Within HSE06@PBE, zinc silicon nitride [P3m1, #156] is found to have a calculated bandgap of 2.23 eV.

MgHg3Zn2S6 [P3m1] (-2.25% uniaxial strain along [0001]) was studied in PBEsol, where its calculated bandgap equals 0.40 eV.

PbSnSeTe [R3m, #160] was studied in WC, where its calculated bandgap equals 0.16 eV.

ordered W0.5Mo0.5S1.25Se0.75 [P3m1, #156] was studied in HSE06@PBE, where its calculated bandgap equals 1.01 eV.

cadmium diphosphide [I4_122, #98] was studied in HSE06@PBE, where its calculated bandgap equals 1.42 eV. Experimentally, CdP2 (P43212) has a band gap of 2.02 eV (single crystal, 293 K).

Within HSE06, ordered Ba0.5Sr0.5HfO3 [Fm-3m, #225] is found to have a calculated bandgap of 5.22 eV.

Within LDA, In4AlGaSe3S3 [Cm, #8] ((001) in-plane biaxial strain of -2%) is found to have a calculated bandgap of 1.33 eV.

ordered Zr0.5Ti0.5GeSi [F222, #22] ((001) in-plane biaxial strain of -1.5%) was studied in PBE, where its calculated bandgap equals 0.00 eV.

Within GW (G₀W₀@PBE), MgZnO2 [P4/mmm] is found to have a calculated bandgap of 3.16 eV. When Mg0.5Zn0.5O (alloy) is measured, the band gap is 4.5 eV (film, metastable solid solution).

Within PBE0@PBE, GaAlN2 [P3m1] is found to have a calculated bandgap of 4.88 eV.

ordered Mg0.25Cd0.25Zn0.5O [Pm, #6] ((001) in-plane biaxial strain of +0.8%) was studied in HSE06@PBE, where its calculated bandgap equals 2.24 eV.

CrMo5N6 [P-3m1] was studied in PBE, where its calculated bandgap equals 0.00 eV.

Within GFN1-xTB (tight binding), ordered Ge0.2Si0.8C [I-4m2, #119] ((001) in-plane biaxial strain of +1.6%) is found to have a calculated bandgap of 2.12 eV.

Within HSEsol, rubidium hexafluoromanganate(IV) [Fm-3m, #225] ((111) in-plane biaxial strain of +0.8%) is found to have a calculated bandgap of 5.57 eV.

ordered Ge0.5Si0.5O2 [P2_1, #4] was studied in HSE06@PBE, where its calculated bandgap equals 5.91 eV.

Mg4Ir10CoNiB4 [P4/m, #83] ((001) in-plane biaxial strain of -1.2%) was studied in PBEsol, where its calculated bandgap equals 0.00 eV.